Calculated properties

Q: What does PBE+D3(BJ) give for MgSiSb₂ (Pna2₁)?
A: The computed E_gap is 0.83 eV.

Q: What does PBE give for zinc-blende GaP (F-43m)?
A: The computed E_gap is 1.59 eV.
In experiments on it, the band gap is 2.3 eV (p-type).

Task: estimate the PW91 result for Te (C2).
Answer: computed E_gap 0.00 eV
Experimentally, Te (P3121) has a band gap of 0.34 eV (crystalline Te).

Task: estimate the GLLB-SC result for wurtzite-derived Zn₃WN₄.
Answer: computed E_gap 4.05 eV
In the lab, Zn3WN4 (Pmn21) shows a band gap of 4.0 eV (powder, diffuse reflectance).